InGaO3 in R3m was studied in SevenNet-0+D3(BJ) (machine-learned potential), where its formation energy equals -1.8 eV per atom.
Cd3CoSe2S2 in Amm2 (spins ferromagnetic) was studied in DFT-PBE, where its highest spin moment of any atom equals 2.322 μB.
Within SevenNet-0 (machine-learned potential), HfTi2Si2 in I4/mmm, No. 139 is found to have a formation energy of -0.7 eV per atom.
Within DFT-PBEsol, 4H-Cu in P63/mmc, No. 194 is found to have a mean atomic volume of 11 A^3/atom. In experiments on Cu (Fm-3m), the volume is 11.79 Å³/atom (293 K, diffraction).
Within PBE+D3(BJ), ordered In0.5Ga0.25Al0.25Sb in P-4m2, No. 115 (+1% uniaxial strain along [001]) is found to have a mean atomic volume of 32 A^3/atom.
rock-salt NbC in Fm-3m, No. 225 (-3% biaxial strain in the (111) plane) was studied in MEAM (force field), where its E(ε) − E(0) equals 42.93 meV/atom and its avg. in-plane stress (+ = tension) equals -19.76 GPa.
Within DFT (LDA), ordered Ga0.25Al0.75N in Cm, No. 8 (P3m1 order) (remark: doubtful: it includes the strain energy of another functional's geometry) is found to have a ΔE relative to the Pm ordered structure (38% unlike pairs) of 2.793 meV/atom.
Within GFN1-xTB (tight binding), B4P2AsSb in R3m, No. 160 is found to have an elastic constant C44 of 101.2 GPa, a Voigt-Reuss-Hill Poisson ratio ν_VRH of 0.192, a Vickers hardness (empirical model) of 17.45 GPa, a speed of sound (longitudinal, polycrystalline) of 8.042 km s⁻¹, a transverse elastic wave velocity in the polycrystal of 4.964 km s⁻¹ and a ΘD (elastic) of 687.1 K.
Within DFT-PBEsol, ordered In0.2Ga0.4Al0.4P in R3m, No. 160 is found to have a mean atomic volume of 21 A^3/atom.
Within DFT-PBEsol, MgCdZnO3 in P-3m1, No. 164 (-2% biaxial strain in the (11-20) plane) is found to have a mean atomic volume of 10 A^3/atom.
Within DFT-PBEsol, ZrSiC2 in P63mc, No. 186 (+1% biaxial strain in the (0001) plane) (remark: doubtful) is found to have a mean clamped-ion dielectric constant of 14.22 and an isotropically averaged refractive index n(λ → ∞) of 3.771.
CuO in P42/mnm, No. 136 was studied in BLYP, where its mean atomic volume equals 13 A^3/atom. Measurements on CuO (C2/c) find a volume of 9.85 Å³/atom (diffraction).
Within DFT-PBEsol, NbWMoSi6 in Fmm2 (+0.8% biaxial strain in the (001) plane) is found to have a longest Si–X distance (X = first-shell neighbor) of 2.673 Å and a lattice strain perpendicular to the (001) planes of -0.268 %.
Within DFT-PBE, Li5Co9As7 in P-6 is found to have a mean atomic volume of 13 A^3/atom.
Within DFT-HSE06, PbZnSSe in P4/mmm, No. 123 (on the lattice of PbCdSSe) is found to have a calculated band-gap energy of 0.0 eV.
CoNiB in Fmmm was studied in DFT-PBE, where its magnetic moment per atom equals 0.2 μ_B/atom.
marcasite-type FeSe2 in Pnnm, No. 58 was studied in DFT-PBEsol, where its mean atomic volume equals 16 A^3/atom. In the lab, it shows a volume of 16.48 Å³/atom (50 K, diffraction).
Within DFT (LDA), WMoSiN in Pmm2, No. 25 (+1% uniaxial strain along [010]) is found to have a mean density of states in a window of roughly ±0.2 eV centred on EF of 0.409 states/eV per atom and a mean Fermi velocity ⟨vF⟩ of 3.745 10⁵ m/s.
A sheet of GeSb2SeTe3 (-2.4% biaxial strain in its plane) was studied in DFT-r2SCAN (remark: doubtful), where its ionisation energy equals 4.8 eV.
ordered Zr0.5Hf0.5O2 in I-4m2, No. 119 was studied in MACE-MPA-0 (machine-learned potential), where its formation energy equals -3.6 eV per atom.
Within DFT-PBE, NbMoCo6 in P-6m2, No. 187 (-1.5% uniaxial strain along [0001]) (remark: doubtful) is found to have a mean density of states in a window of roughly ±0.2 eV centred on EF of 0.823 states/eV per atom.
ordered Sr0.5Ca0.5O in P4/mmm, No. 123 was studied in rigid-ion Morse (force field), where its mean atomic volume equals 15 A^3/atom.
Within PBE0, ordered Ga0.6Al0.4As in R3m, No. 160 is found to have a calculated minimum vertical band gap of 2.012 eV. As measured, Ga0.6Al0.4As (alloy, F-43m) has a band gap of 1.92 eV (film, 296 K, band-edge photoluminescence peak energy, composition by AES).
SiO2 in C2221, No. 20 (+3% uniaxial strain along [001]) was studied in DFT-r2SCAN, where its E(ε) − E(0) equals 1.324 meV/atom and its uniaxial stress (tension positive) equals 1.272 GPa.